DFT results

With DFT-PBEsol, we obtain for Na2LiAlH6 (P2_1/c, no. 14) a ρ_calc of 1.47 g/cm3. In experiments on Na2LiAlH6 (Fm-3m), the density is 1.405 g/cm³.

With r2SCAN+rVV10, we obtain for Cs2CuO2 (Ibam, no. 72) a formation energy of -1.09 eV/atom.

With DFT (r2SCAN), we obtain for Na5(BF4)2F3 (P3, no. 143) a calculated energy gap of 6.95 eV.

With DFT-PBE, we obtain for K2SrSmH6 (P4/nmm, no. 129) a cell volume per atom of 17.4 Å^3/atom.

With r2SCAN+rVV10, we obtain for CaEr2Se4 (P2/m, no. 10) a formation energy of -2.21 eV/atom.

With DFT (r2SCAN), we obtain for Be3N2 (Pn-3m, no. 224) a ρ_calc of 2.75 g/cm3 and an atomization energy per atom of 5.11 eV/atom. In experiments on Be3N2 (cubic, Ia-3), the density is 2.71 g/cm³.

With DFT (r2SCAN), we obtain for KBaNbO4 (C2/m, no. 12) a magnetic moment per atom of 0.00 Bohr magnetons per atom.

With DFT (r2SCAN), we obtain for HgF (I4/mmm, no. 139) a K_0 of 46 GPa.

Calculations on Eu2HfZrO6 (Fm-3m) with DFT-PBE yield a calculated energy gap of 0.29 eV.

With DFT (r2SCAN), we obtain for RbCuO (Cmcm, no. 63) a ρ_calc of 3.89 g/cm3 and an atomization energy per atom of 3.55 eV/atom.

With DFT (r2SCAN), we obtain for NaNbSe2 (R3m, no. 160) a ρ_calc of 5.57 g/cm3, a ΔE vs. competing phases of 5 meV/atom and an atomization energy per atom of 4.33 eV/atom.

With DFT (r2SCAN), we obtain for RaZnTe2 (Cmc2_1, no. 36) a ρ_calc of 6.24 g/cm3, a ΔE vs. competing phases of 63 meV/atom and an atomization energy per atom of 3.09 eV/atom.

With r2SCAN+D4, we obtain for ZnGe2I6 (Pm, no. 6) a ρ_calc of 4.91 g/cm3 and a ΔE vs. competing phases of 49 meV/atom.

Calculations on YNi3Rh2Si3 (Cmcm, no. 63) with DFT (r2SCAN) yield a magnetic moment per atom of 0.00 Bohr magnetons per atom.

Calculations on CdFeIn4O8 (F-43m, no. 216) with r2SCAN+U yield a formation energy of -1.76 eV/atom.

With DFT (r2SCAN), we obtain for CsCuF4 (P4/mmm, no. 123) a magnetic moment per atom of 0.00 Bohr magnetons per atom.

With hybrid DFT (HSE06), we obtain for GeSO3F4 (C2, no. 5) a calculated energy gap of 6.55 eV.

Calculations on CrNbF6 (R-3, no. 148) with r2SCAN+rVV10 yield a ρ_calc of 4.25 g/cm3, a ΔE vs. competing phases of 61 meV/atom and an atomization energy per atom of 5.05 eV/atom.

With DFT-PBE, we obtain for 1T-NiTe2 a cell volume per atom of 23.3 Å^3/atom. In experiments on it, the volume is 22.94 Å³/atom (diffraction).

Calculations on Cr2O5 (P1) with r2SCAN+U yield a magnetic moment per atom of 0.00 Bohr magnetons per atom.

With HSEsol, we obtain for Tl4Ge3Br12 (I4/mmm) a ρ_calc of 5.79 g/cm3 and a ΔE vs. competing phases of 108 meV/atom.

Calculations on CoRuP (P4/nmm) with r2SCAN+rVV10 yield a cell volume per atom of 11.7 Å^3/atom.

With hybrid DFT (HSE06), we obtain for AgSc3Ru2Te3 (Imm2) a calculated energy gap of 0.27 eV.

With DFT (r2SCAN), we obtain for TlIrF6 (R-3m) a ρ_calc of 6.55 g/cm3, a ΔE vs. competing phases of -46 meV/atom and an atomization energy per atom of 3.64 eV/atom.